Simulation summary

Y2Sc3N5 (R3m) | optPBE-vdW | volume 16.2 Å³/atom
Ru3WMo4 (I4/mmm) | HSEsol | calculated band gap 0.00 eV
InAlCaO4 (P21/m) | HSE06 | transverse speed of sound in a polycrystal 3.170 km/s | elastic Debye temperature 460.5 K
Cu2MgPd3 (P-3m1), on the lattice of Pd3AgCu2 | HSEsol+SOC | density of states within about 0.2 eV of the Fermi level 0.285 states/eV per atom
Mn3CrMo2 (R-3m), -0.5% biaxial strain in the (0001) plane | r²SCAN+rVV10 | density of states within about 0.2 eV of the Fermi level 1.361 states/eV per atom | energy relative to the unstrained cell 0.779 meV/atom | mean in-plane stress, positive in tension -2.364 GPa
Ag3Ti2 (C2/m) | PBEsol | calculated band gap 0.00 eV
HgBe3Te4 (P-43m), -3% biaxial strain in the (110) plane | PET-OMAD-S (machine-learned potential) | volume 24.1 Å³/atom
RhIr (R-3m) | optB88-vdW | volume 14.3 Å³/atom
Zr3C (Immm), on the lattice of Ti3C | LDA | density of states within about 0.2 eV of the Fermi level 0.789 states/eV per atom | mean Fermi velocity 3.673 10⁵ m/s
InTi2C MAX phase, +1.2% biaxial strain in the (10-10) plane | PBEsol+DMFT | largest lasting moment of a d shell in the paramagnet 0.045 μB | largest instantaneous moment of a d shell 1.559 μB | mass enhancement of the quasiparticles 1.116
L10 PdMn, -0.5% biaxial strain in the (001) plane | LDA | magnetic moment 0.00 μB/atom
A15 Cr3Si | r2SCAN | lattice constant a 4.480 Å | density 6.800 g/cm³ | mean distance to the nearest neighbour 2.306 Å [observed: a = 4.564 Å (A15, X-ray diffraction), density = 6.52 g/cm³ (A15, pycnometric)]
wurtzite ZnTe | HSEsol | calculated band gap 2.13 eV [observed: ZnTe (P63mc): band gap = 2.3 eV (nanostructure, micro-photoluminescence of single nanowires at room temperature)]
In4N3As (P3m1), -3.6% uniaxial strain along [0001], other dimensions held | r2SCAN (remark: doubtful: the k-mesh, or the interpolation on it, may be too coarse) | shortest distance from In to its first shell of neighbours 2.130 Å | longest distance from In to its first shell of neighbours 2.200 Å
Al5MoTi2 (Pmmm) | PBEsol | bulk modulus 130 GPa
Si (Ia-3), -3% biaxial strain in the (001) plane | r2SCAN (remark: metallic, and in good metals electrons carry most of the heat; the lattice part leaves out scattering by electrons, so may be too high) | lowest optical phonon at the zone centre (negative if imaginary) 168.3 cm⁻¹ | mean lattice thermal conductivity at 300 K 24.31 W/(m K) | mean lattice thermal conductivity at 300 K with a single isotope of each element 24.89 W/(m K) [observed: unstrained Si (Ia-3): thermal conductivity = 20 W/(m K) (polycrystal, 300 K, measured total)]
Sr3BPO3 (P63/mmc) | HSE06 | calculated band gap 2.92 eV
ZnHgS2 (R3m) | AM05 | volume 22.4 Å³/atom
ZnGeO3 (Amm2) | HSE06 | calculated smallest direct gap 3.354 eV
SnGe6Si (R3m) | HSE06 | volume 24.0 Å³/atom
Na2KP (Immm) | HSE06 | calculated band gap 1.73 eV
2H-MoTe2 (P63/mmc), -3% biaxial strain in the (0001) plane | HSE06 | calculated smallest direct gap 1.618 eV [observed: unstrained MoTe2 (P63/mmc): smallest direct gap = 1.06 eV (spectroscopic ellipsometry)]
W2NbHfC4 (Cmmm) | PBEsol | bulk modulus 337 GPa
AgSF6 (Fm-3m) | r2SCAN | calculated band gap 0.00 eV